Q: What does optPBE-vdW give for V3CrSnTe8 (R3m)?
A: The density of states within about 0.4 eV of the Fermi level is 0.448 states/eV per atom, the spin polarisation near the Fermi level is 61.98 % and the largest spin moment on one atom is 3.061 μB.

Q: What does PBEsol give for Zn2Sn2P2BiSb (P1)?
A: The energy of formation is -0.04 eV per atom.

Q: What does rVV10 give for a 2D slab of HfNAt (Pmmn) (1 ML)?
A: The mean electron mass is 0.28 electron masses.

Task: estimate the HSE06 result for RbKSb₂S₄ (C2).
Answer: energy of formation -0.80 eV per atom

Q: What does r2SCAN give for V₃Mo₃Sb₂ (R32)?
A: The lattice constant a is 7.067 Å, the lattice constant c is 8.635 Å, the density is 9.126 g/cm³, the mean distance to the nearest neighbour is 2.561 Å and the shortest distance between two atoms is 2.497 Å.

Q: What does HSE06 give for NbMo₂Pt₄Al₄ (Cm) (remark: doubtful: the average over energy may be far from the value at the Fermi level itself, and can even change the other way)?
A: The density of states within about 0.4 eV of the Fermi level is 0.315 states/eV per atom.

Q: What does LDA give for a neutral Se vacancy (site 2 of 3) in TaWSe3Te (Imm2) (24-atom cell)?
A: The density of states within about 0.4 eV of the Fermi level is 0.476 states/eV per atom.

Q: What does r2SCAN+SOC give for a (110) slab of B2 ThSe (15.3 Å thin film)?
A: The density of states within about 0.2 eV of the Fermi level is 0.859 states/eV per atom.

Task: estimate the r2SCAN+D3(BJ) result for neutral V_S (next to 2 Sb and 1 Y) in K₂YSbS₄ (P2/m) (32-atom cell, chemical potentials of the pure elements).
Answer: defect formation energy 3.05 eV

Q: What does LDA give for neutral S_Se in ZrSSe (P2/m) (24-atom supercell)?
A: The theoretical widest gap near the Fermi level is 0.411 eV and the theoretical gap between filled and empty levels is 0.411 eV.
Measurements on undoped ZrSSe (alloy, P-3m1) find a band gap of 1.32 eV (optical absorption).

Q: What does PET-OMat-S (machine-learned potential) give for Sb_Pb (site 1 of 4) in Pb₇Se₂Te₅ (P1̄) (1 of 14 replaced)?
A: The substitution energy is 1.01 eV.

Q: What does PBEsol give for ordered Ta₀.₇₅Nb₀.₂₅W (I4mm)?
A: The energy of formation is -0.07 eV per atom.

Q: What does SevenNet-l3i5 (machine-learned potential) give for neutral Zrᵢ in Zr₂TiRh₃ (Immm) (36-atom cell, chemical potentials of the pure elements)?
A: The defect formation energy is 2.96 eV.

Q: What does HSE06 give for Ru_W in tetragonal WO₃ (P4/ncc) (1 of 8 replaced)?
A: The theoretical gap between filled and empty levels is 0.830 eV, the net spin moment of the cell is 1.99 μB and the largest spin moment on one atom is 1.160 μB.

Task: estimate the PBEsol result for NbV₂Ir₅ (Amm2).
Answer: density of states within about 0.4 eV of the Fermi level 0.803 states/eV per atom, shear modulus (Hill average) 168.2 GPa, Young's modulus (Hill average) 429.1 GPa, highest zone-centre vibration of the computed cell 295.1 cm⁻¹, energy of mixing from V3Ir5 and Nb3Ir5 in the Amm2 structure 4.553 meV/atom and Poisson's ratio (Hill average) 0.276

Task: estimate the BEEF-vdW result for a neutral S vacancy (next to 6 Y) in Y4ScS5 (I4/mmm) (50-atom cell).
Answer: density of states within about 0.4 eV of the Fermi level 0.505 states/eV per atom